First-principles data

With r2SCAN+rVV10, we obtain for Ba2AgBi [Fm-3m] a calculated least direct gap of 0.69 eV. Calculations on Ca9Zn(AsO4)6(O2) [P1] with r2SCAN+rVV10 yield a net magnetic moment of 0.0 μB per atom. With r²SCAN, we obtain for Zn5Zr [F-43m] a formation energy of 0.0 eV per atom. With r²SCAN, we obtain for GaGeNi [R-3m] a bulk modulus of 120 GPa. With r²SCAN, we obtain for o-N4Zr3 a volume of 12 Å³ per atom. Experiment gives N4Zr3 (I-43d) a volume of 10.94 Å³/atom (diffraction). With r²SCAN, we obtain for the Ca2Pb3Sr3(10-11) surface [P63/mcm] a work function of 2.6 eV. With GGA-PBEsol, we obtain for HfPd2Zn2 [I4/mmm] a formation energy of -0.6 eV per atom. Calculations on N4Si2W [P63/mmc] with r2SCAN+rVV10 yield a shear modulus of 102 GPa and a Young's modulus of 248 GPa. With HSE06, we obtain for AgCuSiTe4Zn [I-4] a formation energy of -0.3 eV per atom. With r2SCAN+U, we obtain for O24SbW7 [P-1] a volume of 13 Å³ per atom. Calculations on Ga8O27STi8 [P1] with HSE06 yield a calculated band gap with spin-orbit coupling of 3.66 eV, a density of 4.44 g/cm³ and an energy above competing phases of 80 meV/atom. With r²SCAN, we obtain for Tl2MgB4O10 [P21/c] a shear modulus of 85 GPa and a Young's modulus of 219 GPa. With r2SCAN+rVV10, we obtain for SrCuInS3 [Cmcm] a bulk modulus of 64 GPa. Calculations on SnVO4 [C2/c] with r²SCAN yield a volume of 16 Å³ per atom. With r²SCAN, we obtain for BaN2Si [R3] a net magnetic moment of 0.0 μB per atom. Calculations on Ba7LaMnNb15O48 [P1] with r²SCAN yield a density of 5.51 g/cm³ and an energy above competing phases of 18 meV/atom. With HSE06, we obtain for Ge7O16Si [Pmmm] a calculated band gap with spin-orbit coupling of 4.07 eV. Calculations on I2Nb [I-4m2] with a learned potential, on slabs that it relaxed and DFT didn't yield a mean surface energy of the equilibrium shape, from slabs that a learned potential relaxed and DFT didn't of 0.13 J/m², a share of the equilibrium shape on its main form of face, from slabs that a learned potential relaxed and DFT didn't of 76 %, a flatness of the equilibrium shape, from slabs that a learned potential relaxed and DFT didn't of 1.47, an elongation of the equilibrium shape, from slabs that a learned potential relaxed and DFT didn't of 1 and a sphericity of the equilibrium shape, from slabs that a learned potential relaxed and DFT didn't of 0.87. Calculations on AgPt3 [R-3m] with r²SCAN yield a net magnetic moment of 0.0 μB per atom. Calculations on the CsNbO6Te(112) surface [Imma] with r²SCAN yield a surface energy of 1.1 J/m². With HSE06, we obtain for K3AgMg4(AsO4)2(PO4)2·4H2O [P1] a volume of 11 Å³ per atom. With HSE06, we obtain for GaAl2As2P [Cmc21] a volume of 22 Å³ per atom. With r2SCAN+rVV10, we obtain for Ni7AuGa16S32 [C2/m] a shear modulus of 26 GPa and a Young's modulus of 65 GPa. With r2SCAN+rVV10, we obtain for AlGeLiSe4 [I-4] a shear modulus of 15 GPa and a Young's modulus of 40 GPa. With HSE06 (on a learned potential's structures, which DFT didn't relax again where its forces were small, with any size correction from that potential's own relaxations, and in HSE06's lattice), we obtain for O3VZn [P-1] a migration barrier for interstitial H in all three directions, by HSE06 of 1.13 eV. Calculations on the BC16Ga15TiV47(001) surface [Pm] with r²SCAN yield a surface energy of 2.5 J/m². With r2SCAN+rVV10, we obtain for As3CdIn3Te [R3m] a net magnetic moment of 0.0 μB per atom. Calculations on La2CBr2 [P-3m1] with r2SCAN+D4 yield a net magnetic moment of 0.0 μB per atom. Calculations on WC-type CTa with r²SCAN yield a formation energy of -0.3 eV per atom. Measurements on CTa (Fm-3m) find a formation enthalpy of -35 kcal/mol (298 K). With r2SCAN+rVV10, we obtain for Pd33Se4 [Amm2] (remark: the magnetic order is undecided) a largest atomic moment of 0.46 μB, a magnetisation of 0.17 T and a size of the spin polarisation at Fermi level of 56 %. With G0W0 with spin-orbit coupling, we obtain for Cd3Cl2Te2 [P42/nmc] a calculated band gap of 2.1 eV. Calculations on the AlNd2Rh2(010) surface [Cmce] with RPBE yield an adsorption energy of N by RPBE of -0.94 eV.